First-principles data

1. α-K2Hg3Sn2S8: DFT (PBEsol) lattice constant a 19.558 Å, lattice constant b 9.869 Å, lattice constant c 8.500 Å [experiment: a = 19.563, b = 9.853, c = 8.467 Å (single crystal, single-crystal X-ray diffraction, on the paper's own axes)]
2. CsLaP4O12 (P2_1, No. 4), r2SCAN-optimized structure: G0W0 from r2SCAN, plus r2SCAN's shift by spin-orbit coupling calculated least direct gap 9.09 eV
3. cubic TlMnCl3: PBE+D3 (remark: D3 may have made this false) lattice constant a 5.034 Å [experiment: a = 5.02 Å (G0, cubic perovskite, 330 K)]
4. Cd4As2I3 (Pa-3), on the r2SCAN+rVV10 structure: HSE06 with spin-orbit coupling calculated least direct gap 2.19 eV
5. alpha-MnSO4: rVV10 (remark: in its own antiferromagnetic order) net magnetic moment 0.0 μB per atom
6. monoclinic Li2CO3: DFT (PBE) formation energy -1.9 eV per atom [experiment: formation enthalpy -1215.5 kJ/mol (monoclinic, 298 K)]
7. 1T-ZrS2 (P-3m1, No. 164): BEEF-vdW formation energy -1.6 eV per atom [experiment: formation enthalpy -135.3 kcal/mol (298 K)]
8. LuFeO3 orthoferrite: BLYP spin moment of Fe 3.53 μB [experiment: LuFeO3 (P63cm): ordered moment 2.84 μB (for Fe, 6 K, neutron diffraction)]
9. rock-salt EuS (Fm-3m): PET-OMATPES (a learned potential that was trained on r2SCAN), at its own relaxed structure and not DFT's formation energy -2.5 eV per atom [experiment: formation enthalpy -106.7 kcal/mol (298 K)]
10. zinc-blende ZnS: r2SCAN+D3 static dielectric constant 8 [experiment: static permittivity 8 (cubic, 298 K)]
11. Li2ZnSnSe4 (Pc, No. 7), r2SCAN-optimized structure: G0W0 from r2SCAN, plus r2SCAN's shift by spin-orbit coupling calculated band gap 3.0 eV [experiment: band gap 2.0 eV (monoclinic)]
12. ZnCr2O4 (Fd-3m, No. 227), geometry optimized at the r²SCAN+U level: r2SCAN+U with independent particles and HSE06's gap, at 589 nm refractive index 2.11, birefringence 0.00611
13. BIBO (BiB3O6): r2SCAN0 static dielectric constant 8 [experiment: static permittivity 12 (α, single crystal, 298 K, component eps11, constant stress)]
14. tetragonal Mn2B (I4/mcm, No. 140): DFT (PBE) volume 9 Å³ per atom [experiment: volume 9.29 Å³/atom (diffraction)]
15. cubic perovskite CsCaCl3 (Pm-3m, No. 221): rev-vdW-DF2 formation energy -2.5 eV per atom
16. YbB6 (Pm-3m, No. 221): r2SCAN0 formation energy -0.5 eV per atom
17. As2O5 (P212121): r2SCAN0 volume 12 Å³ per atom [experiment: volume 12.07 Å³/atom (diffraction)]
18. CaTa4O11 (P6_322, No. 182): B3LYP electronic permittivity 4.44
19. CsAg5Te3 (P4_2/mnm, No. 136): optB86b-vdW volume 27 Å³ per atom [experiment: volume 27.51 Å³/atom (diffraction)]
20. Pb2(VO)3(SeO3)5 (Pnma): r2SCAN+rVV10 lattice constant a 16.704 Å, lattice constant b 10.686 Å, lattice constant c 8.991 Å [experiment: a = 17.013, b = 10.71, c = 9.059 Å (293 K, diffraction, on the paper's own axes)]
21. Cs2AgInCl6 double perovskite (Fm-3m): HSE06 hybrid DFT volume 30 Å³ per atom [experiment: volume 28.68 Å³/atom (213 K, diffraction)]
22. D022 NbAl3: revTPSS formation energy -0.4 eV per atom
23. beta-brass (CuZn): SCAN longitudinal speed of sound 4.64 km/s, transverse speed of sound 2.10 km/s, Debye temperature 268 K [experiment: Debye temperature 299 K]
24. C14 ScFe2 (P6_3/mmc, No. 194): r2SCANh net magnetic moment 1.3 μB per atom [experiment: net moment 0.967 μB/atom (at 4.2 K, by magnetometry)]
25. InI (Cmcm): r2SCAN+D4 calculated least direct gap 1.52 eV
26. rhombohedral Bi2Te3: r2SCAN0 calculated least direct gap 1.84 eV [experiment: smallest direct gap 0.18 eV]
27. chalcopyrite ZnSnAs2: OFR2 formation energy -0.2 eV per atom [experiment: formation enthalpy -58.6 kJ/mol, or -0.152 eV/atom]
28. BaMn2Sb2 (I4/mmm, No. 139): RPBE longitudinal speed of sound 3.18 km/s, transverse speed of sound 1.75 km/s, Debye temperature 189 K [experiment: Debye temperature 202 K (tetragonal ThCr2Si2-type, calorimetric, heat capacity)]
29. tetragonal Fe2B: AM05 lattice constant a 4.980 Å, lattice constant c 4.139 Å [experiment: a = 5.11 Å (tetragonal)]
30. SiP2O7 (Pa-3, No. 205): r2SCAN meta-GGA highest phonon at Γ with LO-TO splitting 1361 cm⁻¹
31. Fe2SiO4 (Pnma): vdW-DF3-opt2 formation energy -1.8 eV per atom [experiment: formation enthalpy -1466.3 kJ/mol (298 K)]
32. fergusonite LaNbO4: revPBE+D3 calculated least direct gap 4.26 eV [experiment: band gap 4.35 eV (monoclinic fergusonite, powder, UV-vis diffuse reflectance)]